wurtzite SiGe in P6$_3$mc; GW (G₀W₀@PBEsol); calculated minimum direct band gap: 1.056 eV
SnMgO2 in P4/nmm; LDA; enthalpy of formation: -2.10 eV per atom
CdMgSSe in P3m1, +0.75% biaxial strain in the (0001) plane; PBEsol; calculated E$_{gap}$: 1.59 eV
CrFe$_2$Co$_2$Ni$_7$ in P$\bar{4}$m2; LDA; calculated E$_{gap}$: 0.00 eV
In$_3$ScO$_6$ in R3; PBEsol; enthalpy of formation: -2.14 eV per atom
Cd$_4$Sn$_3$Pb in I$\bar{4}$2m; MACE-MPA-0 (machine-learned potential) (remark: without LO-TO splitting); ω$_{max}$(Γ): 125 cm-1
ScInN$_2$ in R$\bar{3}$m, at 2 GPa; PET-MAD-S 1.6+D3(BJ) (machine-learned potential); lowest q = 0 optical phonon frequency ν$_{opt}$ (minus sign if imaginary): 164.4 cm-1
Ga3Al2Sb5 in Imm2; r2SCAN; calculated minimum direct band gap: 0.959 eV; vs expt.: Al0.4Ga0.6Sb (alloy, F-43m): band gap = 1.16 eV (300 K, cast ingot, p-type 8.6e17 to 2.8e18 cm-3, optical)
ilmenite-type zinc tin trioxide; r2SCANh; calculated minimum direct band gap: 2.893 eV; vs expt.: optical gap = 3.7 eV (at an unstated temperature, by optical absorption)
zinc-blende InP in F-43m; r2SCAN; bulk modulus K: 69 GPa; vs expt.: bulk modulus = 71 GPa (cubic)
VMo$_3$C$_2$ in Pc; PBEsol; near-Fermi-level density of states (DOS, window half-width ≈ 0.4 eV): 0.576 states/eV per atom
SbNbTe4 in Cmmm; SevenNet-0 (machine-learned potential) (remark: doubtful: it relaxed to a cell whose proportions differ from the given one's by over 8%; without LO-TO splitting); ω$_{max}$(Γ): 145 cm-1